KTiNbO5 [P21/m]
functional: r2SCAN
cell volume per atom: 14.9 A^3/atom

SnP2S6 [R3]
functional: r²SCAN+rVV10
cell volume per atom: 22.6 A^3/atom

CuBS2 [Pmc21]
functional: r²SCANh
formation energy: -0.43 eV per atom

beta-dysprosium dihydride
functional: PBE
formation energy: -0.69 eV per atom
measured: formation enthalpy = -52.7 kcal/mol (from dissociation pressures)

Fe12As5 [R32]
functional: PBE
cell volume per atom: 12.5 A^3/atom
measured: Fe12As5 (R3): volume = 12.74 Å³/atom (diffraction)

MnIr3Pt2Cu2 [P4/mmm]
functional: r2SCAN
formation energy: -0.20 eV per atom

Co3(BO3)2 [Pnnm]
functional: r²SCAN+U+rVV10
cell volume per atom: 9.4 A^3/atom
measured: volume = 9.49 Å³/atom (diffraction)

VPN3 [C2/c]
functional: r2SCAN
remark: the magnetic order is undecided
maximum magnetic moment on an individual atom: 0.97 μ_B
spontaneous magnetization: 0.25 T
spin polarization ratio at the Fermi energy (absolute value): 100 %
energy change from FM to the most stable non-FM ordering: 3 meV per magnetic atom

potassium chromium disulfide [Fd-3m]
functional: r2SCAN
cell volume per atom: 20.1 A^3/atom
measured: KCrS2 (R-3m): volume = 19.99 Å³/atom (diffraction)

potassium tetrathioantimonate [I-43m]
functional: PBE
cell volume per atom: 30.4 A^3/atom
measured: K3SbS4 (Cmc21): volume = 29.12 Å³/atom (diffraction)

TiNbCl [P-3m1]
functional: vdW-DF-cx
cell volume per atom: 18.3 A^3/atom

RbLaTc2O6 [Fm-3m]
functional: r2SCAN
calculated lowest direct bandgap: 1.57 eV